PBE+D3 run on tetragonal Ag2FBr (space group P4/nmm, no. 129) (remark: without LO-TO splitting) finished: highest Γ-point phonon frequency = 341 cm-1
AM05 run on Cs2PtC2 (space group P-3m1) (remark: without LO-TO splitting) finished: highest Γ-point phonon frequency = 1787 cm-1 [experimental value: highest zone-centre phonon 1835 cm⁻¹ (powder, Raman)]
SevenNet-0+D3(BJ) (machine-learned potential) run on monoclinic Sc5AlN6 (space group C2/m, no. 12) (remark: without LO-TO splitting) finished: highest Γ-point phonon frequency = 711 cm-1
SevenNet-l3i5 (machine-learned potential) run on ZrW2TaSi4 (space group Pm) (remark: without LO-TO splitting) finished: highest Γ-point phonon frequency = 461 cm-1
GFN1-xTB (tight binding) run on SiGe (space group P3m1) (remark: without LO-TO splitting) finished: highest Γ-point phonon frequency = 433 cm-1 [experimental value: Si0.5Ge0.5 (diamond-type random alloy, Fd-3m): highest zone-centre phonon 490 cm⁻¹ (film, 300 K, Raman scattering)]
DFT (PBEsol) run on 2H-SiC (space group P6_3mc, no. 186), external pressure of 10 GPa (remark: without LO-TO splitting) finished: highest Γ-point phonon frequency = 870 cm-1 [experimental value: SiC (3-layer polytype, F-43m) at ambient pressure: highest zone-centre phonon 795 cm⁻¹ (Raman)]
PET-OMat-S (machine-learned potential) run on monoclinic NiPdIn2 (space group C2/m, no. 12) (remark: without LO-TO splitting) finished: highest Γ-point phonon frequency = 226 cm-1
PET-OMat-S (machine-learned potential) run on NiAs-type AlP (space group P6_3/mmc, no. 194), +1% (0001) biaxial strain (remark: without LO-TO splitting) finished: highest Γ-point phonon frequency = 399 cm-1
PET-OMat-S (machine-learned potential) run on MoMnO4 (space group Cmmm) (remark: without LO-TO splitting) finished: highest Γ-point phonon frequency = 651 cm-1 [experimental value: MoMnO4 (C2/m): highest zone-centre phonon 944 cm⁻¹ (powder, Raman spectroscopy)]
DFT (LDA) run on MgAgCd2 (space group Fm-3m) (remark: without LO-TO splitting) finished: highest Γ-point phonon frequency = 240 cm-1
SevenNet-l3i5 (machine-learned potential) run on B2 MgY (remark: without LO-TO splitting) finished: highest Γ-point phonon frequency = 180 cm-1
MACE-MPA-0 (machine-learned potential) run on SnPbGe2 (space group P-4m2) (remark: without LO-TO splitting) finished: highest Γ-point phonon frequency = 175 cm-1
EAM (force field) run on C15 TiCo2 (space group Fd-3m) (remark: without LO-TO splitting) finished: highest Γ-point phonon frequency = 414 cm-1
DFT (r2SCAN) run on BiOBr (space group Pnma), +1.5% biaxial strain in the (001) plane (remark: without LO-TO splitting) finished: highest Γ-point phonon frequency = 504 cm-1
DFT (PBE) run on tetragonal PbCuPF (space group P4/mmm, no. 123) (remark: without LO-TO splitting) finished: highest Γ-point phonon frequency = 328 cm-1
PBE+D3(BJ) run on tetragonal CdHgS2 (space group P-4m2, no. 115), [110]–[001] shear strain: +4.5% (remark: without LO-TO splitting) finished: highest Γ-point phonon frequency = 276 cm-1